{"compound": "tetragonal MgIn2GeN4", "space_group": "I-42m, #121", "method": "r²SCAN+D3(BJ)-ATM", "hole mass (harmonic mean over directions) [m_e]": 0.344}
{"compound": "Mg3BN3", "space_group": "P63/mmc", "system": "+1% biaxial strain in the (11-20) plane", "method": "DFT (r2SCAN)", "volume [Å³ per atom]": 12.5, "measured": "unstrained Mg3BN3 (P63/mmc): volume = 12.46 Å³/atom (diffraction)"}
{"compound": "orthorhombic V3NbN4", "space_group": "Pmm2, #25", "system": "in the unit cell of Ta3NbN4", "method": "GAM", "calculated band gap [eV]": 0.00}
{"compound": "tetragonal CaAl2Te4", "space_group": "I422, #97", "method": "DFT (r2SCAN)", "volume [Å³ per atom]": 32.1}
{"compound": "tetragonal In5Ga2As7", "space_group": "I-4m2, #119", "method": "DFT (r2SCAN)", "calculated smallest direct gap [eV]": 0.177}
{"compound": "tetragonal V2NiCu", "space_group": "P4/mmm, #123", "method": "DFT (PBEsol)", "density of states within about 0.2 eV of the Fermi level [states/eV per atom]": 0.972, "mean Fermi velocity [10⁵ m/s]": 3.376, "shear modulus (Hill average) [GPa]": 70.96, "Young's modulus (Hill average) [GPa]": 190.9, "elastic constant C11 [GPa]": 359.6, "elastic constant C12 [GPa]": 85.20}
{"compound": "Na3N", "space_group": "Pm-3m", "method": "DFT (r2SCAN)", "density of states within about 0.2 eV of the Fermi level [states/eV per atom]": 0.664, "mean Fermi velocity [10⁵ m/s]": 1.224}
{"compound": "cubic BaCa", "space_group": "Pm-3m, #221", "method": "DFT (r2SCAN)", "remark": "without LO-TO splitting", "top optical phonon [cm⁻¹]": 126}
{"compound": "tetragonal ScZr2MgN", "space_group": "P4/mmm, #123", "system": "in the unit cell of ScZr2ZnN", "method": "r²SCAN+D3(BJ)+SOC", "density of states within about 0.2 eV of the Fermi level [states/eV per atom]": 0.406}
{"compound": "tetragonal In5PAs4", "space_group": "I-4, #82", "method": "DFT (PBEsol)", "lowest optical phonon at the zone centre (negative if imaginary) [cm⁻¹]": 58.73, "mean lattice thermal conductivity at 300 K [W/(m K)]": 22.95, "lattice thermal conductivity across the c axis at 300 K [W/(m K)]": 22.86, "lattice thermal conductivity along the c axis at 300 K [W/(m K)]": 23.15, "mean lattice thermal conductivity at 300 K with a single isotope of each element [W/(m K)]": 22.99, "measured": "InAs0.8P0.2 (alloy, F-43m): thermal conductivity = 0.15 W/(cm K) (polycrystal, 300 K, melt-grown)"}
{"compound": "tetragonal Al3AsSb2", "space_group": "I-4m2, #119", "method": "DFT (r2SCAN)", "hole mass (harmonic mean over directions) [m_e]": 0.218}
{"compound": "cubic MgLaScCd", "space_group": "F-43m, #216", "system": "uniaxial ε_[100] = +2%, ε_⊥ = 0", "method": "SevenNet-0 (machine-learned potential)", "energy relative to the unstrained cell [meV/atom]": 2.228, "uniaxial stress, positive in tension [GPa]": 1.308}
{"compound": "cubic RhPSe", "space_group": "P213, #198", "method": "DFT (r2SCAN)", "density [g/cm³]": 7.148, "mean distance to the nearest neighbour [Å]": 2.329, "lattice constant a [Å]": 5.826, "mean distance from the P site to its 4 nearest neighbours [Å]": 2.352, "measured": "density = 7.26 g/cm³ (pyrite type, 298 K, ordered, X-ray density), a = 5.795 Å (pyrite type, 298 K, ordered)"}
{"compound": "HfCuZn6", "space_group": "P4/mmm", "method": "hybrid DFT (HSE06)", "calculated band gap [eV]": 0.00}
{"compound": "hexagonal MoAs", "space_group": "P-6m2, #187", "method": "PET-OMAD-S (machine-learned potential)", "bulk modulus [GPa]": 186}
{"compound": "rhombohedral Zn2TiGeO6", "space_group": "R3, #146", "method": "BEEF-vdW", "volume [Å³ per atom]": 10.4}
{"compound": "tetragonal La2RhGa", "space_group": "P4/mmm, #123", "method": "hybrid DFT (HSE06)", "remark": "doubtful: it includes the strain energy of another functional's geometry", "energy of formation [eV per atom]": -0.68}
{"compound": "tetragonal Pd7Zn", "space_group": "I4/mmm, #139", "method": "PET-OMAD-S (machine-learned potential)", "lowest optical phonon at the zone centre (negative if imaginary) [cm⁻¹]": 98.62}
{"compound": "Cd2Be2S3Se", "space_group": "Pmm2", "method": "DFT (r2SCAN)", "energy of formation [eV per atom]": -0.89}
{"compound": "tetragonal BaScAu2", "space_group": "P4/mmm, #123", "method": "DFT (r2SCAN)", "resistivity times mean free path, ρλ (in the basal plane) [10⁻¹⁶ Ω m²]": 12.43, "resistivity times mean free path, ρλ (along c) [10⁻¹⁶ Ω m²]": 10.63}
{"compound": "cubic FeIr7", "space_group": "Fm-3m, #225", "system": "under an applied pressure of 15 GPa", "method": "HISS", "remark": "not the ground state", "lowest optical phonon at the zone centre (negative if imaginary) [cm⁻¹]": 111.6}
{"compound": "ilmenite-type LiNbO3", "method": "r²SCAN+D3(BJ)-ATM", "lowest optical phonon at the zone centre (negative if imaginary) [cm⁻¹]": 175.7, "mean electronic relative permittivity": 4.183, "long-wavelength refractive index (mean over directions)": 2.045, "birefringence (extraordinary less ordinary index)": -0.387, "measured": "LiNbO3 (R3c): electronic permittivity = 4.5 (single crystal, at 1060 nm, square of refractive index at 1.06 um), refractive index = 2.272 (single crystal, at 700 nm), size of the birefringence = 0.09 (single crystal, at 589 nm)"}
{"compound": "RuO2", "space_group": "P42/mnm", "system": "-1.5% biaxial strain in the (001) plane", "method": "PET-OMat-S (machine-learned potential)", "energy relative to the unstrained cell [meV/atom]": 6.320, "mean in-plane stress, positive in tension [GPa]": -6.569}
{"compound": "rhombohedral Ge3ScGaTe6", "space_group": "R3m, #160", "method": "DFT (LDA)", "energy of formation [eV per atom]": -0.36}